We ran PET-MAD-S 1.6+D3(BJ) (machine-learned potential) on TiSnSi$_{2}$S$_{8}$ in P$\bar{4}$2m and found that its volume is 22.7 Å^3/atom. When Si3Ge5 in P1 is calculated with GFN1-xTB (tight binding), the volume is 21.6 Å^3/atom. When rutile molybdenum(IV) oxide is calculated with PBEsol, the volume is 10.8 Å^3/atom. Measurements on it find a volume of 11.02 Å³/atom (diffraction). We ran rigid-ion Morse (force field) on BaSr$_{3}$Zr$_{2}$O$_{8}$ in Amm2 and found that its volume is 16.2 Å^3/atom.